| formula | space group | theory | incompressibility [GPa] | measured |
|---|---|---|---|---|
| Sr2Ag3AuAl6 | P-6m2 | PET-OMAD-S (machine-learned potential) | 75 | - |
| SrMgPdSnGe | C2221 | DFT (PBEsol) | 64 | - |
| Ta3Cu | Pm-3n | r2SCAN meta-GGA | 198 | - |
| NiAs-type IrSb | - | DFT (PBEsol) | 181 | - |
| Y2PtCu | P4/mmm | PET-MAD-S 1.6 (machine-learned potential) | 86 | - |
| RuB | Immm | DFT (PBEsol) | 314 | RuB (P-6m2): bulk modulus = 261 GPa (powder) |
| SnSi5 | Imm2 | PET-OMAD-S (machine-learned potential) | 76 | - |
| InAlSn2 | P4/mmm | BEEF-vdW | 34 | - |
| HfVCS | P-6m2 | DFT (PBEsol) | 199 | - |
| LuZrTi2P2 | I4mm | r2SCAN meta-GGA | 136 | - |
| K2MgBr2I2 | I4/mmm | DFT (PBEsol) | 17 | - |
| Ga3AlSb3As | Cm | PET-OMAD-S (machine-learned potential) | 52 | - |